Simulation summary

tetragonal MgSn5O6 (P4mm, no. 99) by PBE+D3(BJ) -> volume 17.3 Å³/atom
tetragonal CdZn2O3 (I-4m2, no. 119), +1.5% equibiaxial strain in (001), other strain components zero by PET-MAD-S 1.6+D3(BJ) (machine-learned potential) -> energy relative to the unstrained cell 4.890 meV/atom, mean in-plane stress, positive in tension 3.893 GPa
tetragonal PrV4Ir4Al4 (I4/mmm, no. 139) by DFT-PBE -> formation energy -0.48 eV/atom
monoclinic Rb2GeS3 (C2/m, no. 12), -0.5% isotropic strain within the (100) plane by DFT-PBE -> theoretical band gap 2.21 eV
tetragonal Na4CuCrF8 (P4/mmm, no. 123) by PBE+U -> magnetic moment 0.32 μB/atom
trigonal GaBP2 (P3m1, no. 156) by SevenNet-0 (machine-learned potential) -> bulk modulus 105 GPa
monoclinic Zr2NbCN2 (Cm, no. 8), Cm-ordered, unlike-pair fraction 44% by MACE-MPA-0 (machine-learned potential) -> volume 12.9 Å³/atom
tetragonal yttrium tantalate (P-4m2, no. 115) by GW (G₀W₀@PBE) -> theoretical band gap 3.66 eV [experimental value: YTaO4 (phase not stated): optical gap 5.0 eV (luminescence excitation spectrum)]
GeSiO4 (Imm2) by DFT-PBE -> lattice constant a 5.454 Å, lattice constant b 8.978 Å, lattice constant c 9.421 Å, density 2.371 g/cm³, mean distance to the nearest neighbour 1.648 Å
Nb2O5 (Pmmn), +2.4% biaxial strain in the (001) plane, other dimensions held by SevenNet-l3i5 (machine-learned potential) -> energy relative to the unstrained cell 21.16 meV/atom, mean in-plane stress, positive in tension 9.204 GPa
NiAs-type titanium arsenide, +1.6% isotropic strain within the (0001) plane by DFT (r2SCAN) -> lattice constant a 3.729 Å, lattice constant c 5.953 Å, density 5.688 g/cm³, mean distance to the nearest neighbour 2.617 Å, shortest distance from Ti to its first shell of neighbours 2.617 Å, longest distance from Ti to its first shell of neighbours 2.617 Å [experimental value: unstrained TiAs (β, NiAs type, P63/mmc): a = 3.64, c = 6.15 Å]
orthorhombic GeSi2N4 (Imma, no. 74), +2.25% shear deformation between [010] and [001] by DFT-PBEsol (remark: without LO-TO splitting) -> highest zone-center phonon 904 cm-1
tetragonal SnCdS2 (P4mm, no. 99), 0.5 GPa by DFT (LDA) -> mean Fermi velocity 4.333 10⁵ m/s
Mo2SeTe3 (P3m1) by rev-vdW-DF2 -> theoretical smallest direct gap 0.730 eV
orthorhombic KNaTe (Pnma, no. 62) by DFT-PBEsol -> volume 33.0 Å³/atom [experimental value: volume 33.78 Å³/atom (diffraction)]
monoclinic Li2TaVN4 (C2/m, no. 12) by MACE-MPA-0 (machine-learned potential) -> lowest optical phonon at the zone centre (negative if imaginary) -278.3 cm⁻¹
zinc blende boron phosphide by GFN1-xTB (tight binding) -> shear modulus (Hill average) 135.0 GPa, Young's modulus (Hill average) 317.3 GPa, energy relative to the P63/mmc structure -515.6 meV/atom, Poisson's ratio (Hill average) 0.175, Vickers hardness (empirical estimate) 20.38 GPa [experimental value: shear modulus 136 GPa, Young's modulus 324 GPa, Poisson's ratio 0.19, microindentation hardness 37 GPa (sphalerite, low-temperature form)]
orthorhombic NbRh (Pmma, no. 51) by DFT (r2SCAN) -> volume 15.7 Å³/atom [experimental value: volume 15.25 Å³/atom (diffraction)]
cubic Ti4Co7Ge6 (Im-3m, no. 229), 3 GPa by DFT-PBE -> density of states within about 0.4 eV of the Fermi level 0.650 states/eV per atom
cubic ordered MnHg0.5Cd0.5 (Fm-3m, no. 225), [111] axis strained uniaxially by -1.2% by DFT (LDA) -> magnetic moment 0.00 μB/atom
cubic AgCu2In (F-43m, no. 216) by PET-OMat-S (machine-learned potential) -> elastic constant C11 93.42 GPa, elastic constant C12 97.16 GPa, elastic constant C44 39.34 GPa
trigonal CuAgInGaO4 (P3m1, no. 156) by DFT-PBE -> volume 13.3 Å³/atom
tetragonal Ba2HfZrO6 (P4/mmm, no. 123), +2.25% uniaxial deformation along [001], cell otherwise fixed by HSE06@PBE -> theoretical band gap 5.08 eV
cubic CoSn (Pm-3m, no. 221) by DFT (r2SCAN) -> bulk modulus 135 GPa
tetragonal TaSbSe5 (I4mm, no. 107) by DFT-PBEsol -> density of states within about 0.2 eV of the Fermi level 0.431 states/eV per atom
cubic ordered In0.75Ga0.25As (P-43m, no. 215) by PBE+D3 -> volume 27.4 Å³/atom
Ga2TeSe (P63mc), +1.5% biaxial strain in the (0001) plane by PBE0@PBE (remark: doubtful: the step to a band edge, which was taken from another method's bands, may not hold here) -> theoretical band gap 0.79 eV [experimental value: GaTe0.5Se0.5 (alloy, monoclinic, C2/m): band gap 1.8 eV (nanostructure, photoluminescence)]
KI (Pm-3m) by HSE06@PBE -> theoretical band gap 4.14 eV [experimental value: KI (Fm-3m): optical gap 5.8 eV (lowest absorption peak)]
trigonal Hf2TiO6 (P-3m1, no. 164), in the unit cell of Hf2ZrO6 by SCAN -> theoretical band gap 2.10 eV
hexagonal copper(II) oxide (P6_3mc, no. 186) by DFT-PBEsol -> volume 11.0 Å³/atom [experimental value: CuO (C2/c): volume 10.11 Å³/atom (diffraction)]
tetragonal ordered Ba0.5Sr0.5H2 (P4/mmm, no. 123) by PET-MAD-S 1.6 (machine-learned potential) -> lowest optical phonon at the zone centre (negative if imaginary) 108.0 cm⁻¹
trigonal NiSiN2 (P3m1, no. 156), +3% shear deformation between [11-20] and [0001] by DFT-PBEsol -> mean distance to the nearest neighbour 1.777 Å, shortest distance from Si to its first shell of neighbours 1.734 Å, longest distance from Si to its first shell of neighbours 1.786 Å